Computed values

Ti2W3Cu (C2, no. 5) (at 6 GPa) was studied in LDA, where its N(E) within ~0.2 eV of EF equals 1.002 states/eV per atom.

A sheet of Zr2MoTiSe8 was studied in PBE (remark: doubtful), where its N(E) within ~0.2 eV of EF equals 0.480 states/eV per atom.

Within PBEsol, ordered Hf0.5Zr0.5Si0.75Ge0.25 (Pm, no. 6) (+2.4% biaxial strain in the (001) plane, other dimensions held) is found to have a N(E) within ~0.2 eV of EF of 0.283 states/eV per atom, an E_strained − E_unstrained of 21.00 meV per atom and a mean in-plane normal stress in the tension-positive convention of 7.781 GPa.

ScRuGe (P-62m) (-1.2% biaxial strain in the (0001) plane) was studied in LAK, where its N(E) within ~0.2 eV of EF equals 0.247 states/eV per atom and its mean in-plane normal stress in the tension-positive convention equals -3.197 GPa.

ordered Hf0.25Zr0.75 (P63/mmc, no. 194) (+0.8% biaxial strain in the (0001) plane) was studied in BLYP, where its N(E) within ~0.2 eV of EF equals 0.941 states/eV per atom.

PdAu (R-3m, no. 166) (+0.75% biaxial strain in the (10-10) plane) was studied in revPBE, where its N(E) within ~0.2 eV of EF equals 0.631 states/eV per atom and its average electron speed at the Fermi level equals 5.251 10⁵ m/s.

TiOTe (P3m1) was studied in PBE, where its N(E) within ~0.2 eV of EF equals 0.547 states/eV per atom and its average electron speed at the Fermi level equals 1.662 10⁵ m/s.

Within LDA, niobium monocarbide (NbC) (P-6m2, no. 187) is found to have a N(E) within ~0.2 eV of EF of 0.780 states/eV per atom and an average electron speed at the Fermi level of 3.820 10⁵ m/s.

simple cubic tin was studied in SCAN (remark: doubtful), where its N(E) within ~0.2 eV of EF equals 0.552 states/eV per atom.

beta1-NiZn (P4/mmm) (-1.5% uniaxial strain along [100]) was studied in PBEsol, where its N(E) within ~0.2 eV of EF equals 0.307 states/eV per atom, its E_strained − E_unstrained equals 1.234 meV per atom and its uniaxial stress (tension positive) equals -2.139 GPa.

Within PBE+D3(BJ), VPtS4 (P2/m, no. 10) (on the lattice of TaPtS4) is found to have a N(E) within ~0.2 eV of EF of 0.428 states/eV per atom, a spin polarisation near the Fermi level of 82.47 % and a largest atomic spin magnetic moment of 1.025 Bohr magnetons.

NiRu3Al3 (Cm, no. 8) (on the lattice of NiCu3Al3) was studied in LDA, where its N(E) within ~0.2 eV of EF equals 0.683 states/eV per atom.

Co2NBr (P3m1, no. 156) was studied in LDA (remark: doubtful), where its N(E) within ~0.2 eV of EF equals 1.044 states/eV per atom, its average electron speed at the Fermi level equals 1.658 10⁵ m/s, its spin polarisation near the Fermi level equals -22.91 % and its largest atomic spin magnetic moment equals 1.532 Bohr magnetons.

Within r2SCAN, RbSr3AsSe2 (P4/mmm, no. 123) is found to have a N(E) within ~0.2 eV of EF of 0.188 states/eV per atom.

SrNi2As2 (P4/nmm, no. 129) was studied in MS2 (remark: doubtful), where its N(E) within ~0.2 eV of EF equals 0.592 states/eV per atom.

Within PBE, BaMn2O3 (Cmmm, no. 65) is found to have a N(E) within ~0.2 eV of EF of 0.342 states/eV per atom, a spin polarisation near the Fermi level of -23.24 % and a largest atomic spin magnetic moment of 3.540 Bohr magnetons. As measured, BaMn2O3 (monoclinic low-temperature antiferromagnetic phase, C2/m) has an ordered moment of 4.7 μB (for Mn, neutron powder diffraction).

Within LDA, Ti2CO2 (I4/mmm) (at 6 GPa) (remark: doubtful) is found to have a N(E) within ~0.2 eV of EF of 0.129 states/eV per atom.

Within PBEsol, ordered W0.5Mo0.5 (Cmmm, no. 65) is found to have a N(E) within ~0.2 eV of EF of 0.543 states/eV per atom and an average electron speed at the Fermi level of 7.513 10⁵ m/s.

Within PBE+D3(BJ), zinc blende indium bismuthide (remark: doubtful) is found to have a N(E) within ~0.2 eV of EF of 0.086 states/eV per atom.

TaSbSe5 (I4mm, no. 107) was studied in LDA, where its N(E) within ~0.2 eV of EF equals 0.435 states/eV per atom.

manganese(II) telluride (MnTe) (P63/mmc, no. 194) was studied in LDA (remark: not the ground state), where its N(E) within ~0.2 eV of EF equals 1.268 states/eV per atom, its average electron speed at the Fermi level equals 2.741 10⁵ m/s, its spin polarisation near the Fermi level equals -48.31 % and its largest atomic spin magnetic moment equals 3.161 Bohr magnetons. Experiment gives it an ordered moment of 4.62 μB (for Mn, at 2 K, by neutron diffraction, on a single crystal).

breithauptite (nickel antimonide) (+1.5% biaxial strain in the (0001) plane) was studied in PBE, where its N(E) within ~0.2 eV of EF equals 0.617 states/eV per atom, its average electron speed at the Fermi level equals 5.903 10⁵ m/s, its E_strained − E_unstrained equals 4.713 meV per atom and its mean in-plane normal stress in the tension-positive convention equals 2.659 GPa.

Pt4Mn3Al (Im-3m, no. 229) (on the lattice of Ni4Mn3Al) was studied in optB88-vdW, where its N(E) within ~0.2 eV of EF equals 1.030 states/eV per atom, its spin polarisation near the Fermi level equals -39.96 % and its largest atomic spin magnetic moment equals 3.254 Bohr magnetons.

Cu6GaGe (Pmm2, no. 25) was studied in LDA (VWN), where its N(E) within ~0.2 eV of EF equals 0.279 states/eV per atom.